DFT results

T′-La2CuO4 (I4/mmm) by DFT (PBEsol) -> volume 14 Å³ per atom; vs experiment: La2CuO4 (Cmce): volume = 13.63 Å³/atom (diffraction)
MnFeNi6 (P4/mmm), -3% biaxial strain in (001), no Poisson relaxation by PET-OMat-S (machine-learned potential) -> energy relative to the unstrained cell 24.82 meV/atom, mean in-plane stress, positive in tension -12.93 GPa